formula & symmetry & case & functional & remark & result & experimental value \\
\hline
tellurite (TeO2) & - & uniaxially strained by -1.6% along [001] & r2SCAN+D3(BJ) & - & orientationally averaged effective hole mass (harmonic average) 0.969 m₀ & - \\
CoAl2Sn2 & C2/m & - & r²SCAN & - & atomic volume 19 Å³ per atom & - \\
6R-TaSe2 & - & -0.5% (0001) biaxial strain & r2SCAN+D3(BJ) & - & theoretical band gap Eg 0.0 eV & unstrained TaSe2 (P63/mmc): band gap 0 eV (a metal, no gap) \\
PtFePdNi & P2/m & - & SevenNet-0 (machine-learned potential) & - & bulk modulus 147 GPa & - \\
Ca3GeO5 & P-43m & - & AM05 & - & frequency of the lowest Γ-point optical mode (negative values denote imaginary frequencies) 150.9 1/cm & - \\
InSb4Te7 & P-3m1 & +0.8% (0001) biaxial strain & OFR2 & - & N(E) within ~0.4 eV of EF 0.255 states/eV per atom & - \\
NaCaTlGe & F-43m & - & HSE & doubtful: the gap is so narrow that the bands may be crossed or inverted & theoretical Eg (direct) 0.165 eV & - \\
Ca2PdAu3In2 & P3m1 & - & r²SCAN & - & a 4.693 angstrom; cell parameter along the c axis 9.143 angstrom; ρ 9.591 g cm⁻³; mean nearest-neighbour distance 2.871 angstrom; minimum first-shell distance around Pd 2.773 angstrom; longest Pd bond length in the first coordination shell 3.124 angstrom & - \\
C40 NbSi2 & P6222 & - & PET-OMat-S (machine-learned potential) & - & formation energy from the elements -0.5 eV per atom & formation enthalpy -138.2 kJ/mol \\
HfVO4 & C2/m & +2.4% biaxial strain in the (001) plane, other dimensions held & mBEEF & - & largest local magnetic moment (spin contribution) 1.093 μ_B & - \\
Ag2CuIn & P3m1 & - & PET-MAD-S 1.6 (machine-learned potential) & - & atomic volume 17 Å³ per atom & - \\
MgGaSbS & R3m & lattice fixed to that of CdGaSbS & HSE & - & mean nearest-neighbour distance 2.501 angstrom; average Mg-site bond length (4 nearest neighbors) 2.645 angstrom & - \\
CoPd4In5 & P4/mmm & - & PBEsol+SOC & - & magnetization M 0.1 μ_B/atom & - \\
RuNb3C2N2 & P3m1 & on the lattice of TaNb3C2N2 & LDA & - & N(E) within ~0.2 eV of EF 0.465 states/eV per atom & - \\
CeOF & P6_3/mmc & - & TM & doubtful: it includes the strain energy of another functional's geometry & formation energy from the elements -3.4 eV per atom & - \\
Cd2Hg4S3Se3 & P3m1 & +3.6% (0001) biaxial strain & PET-OMat-S (machine-learned potential) & - & atomic volume 30 Å³ per atom & - \\